formula, space group, system, method, remark, result, measured
orthorhombic Pb2OBr2, #65, -, SevenNet-0 (machine-learned potential), -, V/N 28.2 Å3/atom, -
orthorhombic TiZrBa2O6, #25, -, SevenNet-l3i5+D3(BJ) (machine-learned potential), -, V/N 14.2 Å3/atom, -
NaV2O5, Pmmn, started as Pmn21, PBE, doubtful: it includes the strain energy of another functional's geometry, total-energy difference E − E_Cmcm -19.32 meV/atom, -
orthorhombic NiPtGeSi, #31, constrained to the PtPdGeSi lattice, PBE, -, DOS near E_F (about ±0.2 eV) 0.330 states/eV per atom, -
α-elemental gallium, -, +1% uniaxial strain parallel to [010], LDA, -, theoretical bandgap 0.00 eV, "unstrained Ga (Cmce): band gap = 0 eV (a metal, no gap)"
tetragonal Y3Ge6N11, #100, +0.5% (001) biaxial strain, PBEsol, -, "theoretical direct gap E_g,dir 2.796 eV", -
zinc-blende carborundum, -, -, PBE, -, low-frequency dielectric constant 10.3, static permittivity = 10 (3C)
monoclinic ScLaSi2O7, #5, pressurized to 8 GPa, PBEsol, -, electron effective mass m* 2.06 m_e, -